First-principles data

covellite CuS, crystal structure from r2SCAN
functional: PBEsol
G/A (ballistic) across (0001): 0.143 ×10¹⁵ S/m²
G/A (ballistic) across (10-10): 0.419 ×10¹⁵ S/m²
G/A (ballistic) across (11-20): 0.423 ×10¹⁵ S/m²
G/A (ballistic) across (10-11): 0.412 ×10¹⁵ S/m²

cyclo-C(CH2CH3)(SiH3)CHCHCHCH adsorbed on the Co/Si-terminated CoSi2(110) surface
functional: rev-vdW-DF2
change in zero-point energy upon adsorption: -0.05 eV
net charge of the adsorbed species by Bader analysis: -0.36 e
change in work function due to adsorption of one adsorbate per 1.21 nm²: -0.79 eV
top harmonic vibrational frequency of the adsorbed species: 3109 cm⁻¹

a-InGaZnO4 model prepared by cooling at 3 K/ps, O atom (bonded to 1 In, 2 Ga and 1 Zn; 3.58 Å from the defect) at an O vacancy (charge 0; the missing O was bonded to 2 Ga and 1 Zn; nearest metals Zn at 1.4 Å, Ga at 1.6 Å, Ga at 2.6 Å, Ga at 3.2 Å and Zn at 3.5 Å)
functional: r2SCAN
remark: not checked against measurements; a learned potential made the glass; with the core hole its sign may differ
initial-state ΔBE(O 1s) vs. the O mean in the defect-free film: 0.20 eV
initial-state oxygen 1s core-electron binding energy minus that of the same atom without the defect: 0.21 eV

C2H4 on fluorinated β-phase Ga2O3(010) with terminal and bridging F densities of 2.9 and 8.7 nm⁻², intact molecule, surface coverage 0.73 nm^-2
functional: r2SCAN+rVV10
remark: not checked against measurements; the surface is metastable, as it has a lower form; a bond of the surface opens
adsorption energy (negative if bound): -0.84 eV

hydroxylated α-Al2O3(0001), with 15.3 bridging OH per nm², surface O atom (bonded to H and 2 Al, and to Ti of the adsorbate; donating 2 H bonds to O; level with the adsorbate-free surface's top heavy atom; one of 3 alike) beside intact adsorbed TiCl4, coverage 0.73 per nm²
functional: HSE06 ΔSCF on r2SCAN+rVV10 geometries
remark: its lab check passed, but had no case like this
O 1s core-level binding energy (CLBE, from the surface's pre-adsorption vacuum level, aligned to one measured peak): 535.93 eV
O 1s chemical shift referenced to the substrate's own O 1s line: 1.77 eV

gaseous NiCl(OH), name: chloro(hydroxo)nickel
functional: CCSD(T)//ωB97X-D3(BJ)
remark: not checked against measurements
vertical ionisation energy (VIE): 11.10 eV
AIE: 11.05 eV
vertical electron affinity (VEA): 2.20 eV
adiabatic electron affinity: 2.38 eV
vertical detachment energy of the anion: 2.61 eV

first transition state in the aqueous cleavage of the Si-N bond of Si(OH)3-NH2 (a cluster model of silicon nitride) by NH2OH (by its O), 3 further explicit waters, etchant at 1 mol/L, associative path; at this point: Si-O forms
functional: ωB97M-V/SMD//B3LYP-D4
Si(central)–N(leaving) Wiberg index: 0.46
intrinsic atomic orbital partial charge on the central silicon atom: 1.82 e
leaving-nitrogen IAO charge: -0.77 e
Wiberg index of the developing Si···O bond: 0.21

N-terminated rock-salt TaN(111)/fcc Cu(111) interface, written bottom/top, 9:13 surface unit cells matched, mismatch strain up to 1.2%, each crystal twisted by 14° from the previous one (close-packed rows)
functional: PBEsol + Landauer transport
remark: the same calculation in r2SCAN missed its lab check on sharp joins of pure metals; an idealized interface
RA product: 2.12 fΩ m²
average reflected fraction of electrons incident from the lower TaN crystal: 79.4 %
mean electron reflection probability for incidence from the upper Cu: 68.6 %
Landauer conductance per unit cross-sectional area: 0.3489 ×10¹⁵ S/m²

reaction Ir(MeCp)(chd)* → Ir(cyclo[CH2CHCHCHCHCH])(MeCp)* + H* on Ir(111) precovered with 3.7 NH per nm², 1.61 nm² cell, chd: 1,3-cyclohexadiene
functional: RPBE//rev-vdW-DF2
remark: the barrier may be too high, as the path starts above the reactants' lowest state; the layer rearranges into a higher form than its reference, and a lower one may exist; the search may have missed a lower arrangement of the layer; the reactant is unbound in this method, so this means little
E_a from the adsorbed reactant: 1.68 eV

clean Si(001)-(2×1) surface, band of the antisymmetric Si-Cl stretch of Cl bonded to Si (2 modes per cell) at the reacting site after the step SiHCl3(g) → SiCl3* + H* (at the two atoms of one dimer (bare Si and bare Si)), 2.4 nm² per periodic cell
functional: PBEsol
remark: the product may have lower forms
⟨d⟩ of the stretching bonds: 2.055 Å

gas-phase reaction CH3C(O)CHO → CH3CO + HCO
functional: ωB97M(2)//PBE0-D3(BJ)
remark: not checked against measurements
298 K enthalpy of reaction: 301.6 kJ mol⁻¹

two-atom system of uncharged H and Os in free space, lowest state identified, atoms colliding head-on, vs. initial relative kinetic energy
functional: scalar-relativistic r2SCAN
remark: not checked against measurements; lacks spin-orbit coupling, which matters here
distance of closest approach at 1 eV: 1.139 Å
distance of closest approach at 3 eV: 1.072 Å
distance of closest approach at 10 eV: 0.933 Å
distance of closest approach at 30 eV: 0.755 Å
distance of closest approach at 100 eV: 0.545 Å

CdCl2-type NiCl2
functional: r2SCAN+rVV10//rev-vdW-DF2
remark: open d shells are described poorly without a U; only collinear orders in a small cell were searched
total magnetization per formula unit: 0.00 μB
max. atomic moment: 1.59 μB
experimental value: ordered moment = 2.11 μB (for Ni)

hydroxylated monoclinic ZrO2(-111), with 4.5 bridging OH per nm², after adsorbing 1.5 HCl per nm², 1.33 nm² cell
functional: r2SCAN+rVV10
remark: a rebuilt layer, which a real surface needn't reach
mean net atomic charge (Bader) of added H with 1 O neighbors: 0.64 e
r(H-O), average bond length for added H atoms bonded to 1 O: 0.991 Å

two-atom system of uncharged Rh and Au in free space, lowest-energy electronic solution found, vs. two non-interacting atoms
functional: scalar-relativistic Hartree-Fock
remark: not checked against measurements
pair interaction energy at an interatomic distance of 0.9 Å: 439.3 eV
pair interaction energy at an interatomic distance of 1 Å: 270.9 eV
pair interaction energy at an interatomic distance of 1.1 Å: 171.8 eV
pair interaction energy at an interatomic distance of 1.2 Å: 111.2 eV
pair interaction energy at an interatomic distance of 1.3 Å: 72.95 eV
pair interaction energy at an interatomic distance of 1.4 Å: 48.55 eV

the reaction Cu(acac)2(g) + 8 Al(CH3)2Cl(g) → CuAl2(s) + 2 Al(acac)(CH3)2(g) + 4 Al(CH3)Cl2(g) + 8 CH3(g), acac: acetylacetonate
functional: optB88-vdW//rev-vdW-DF2
remark: this method missed its lab check, putting depositions too far uphill
ΔE_elec of reaction: 9.34 eV
Gibbs free energy of reaction at 200 °C and 1 bar partial pressure of each gas: 5.92 eV
Gibbs free energy of reaction at 300 °C and 1 bar partial pressure of each gas: 5.34 eV
Gibbs free energy of reaction at 400 °C and 1 bar partial pressure of each gas: 4.77 eV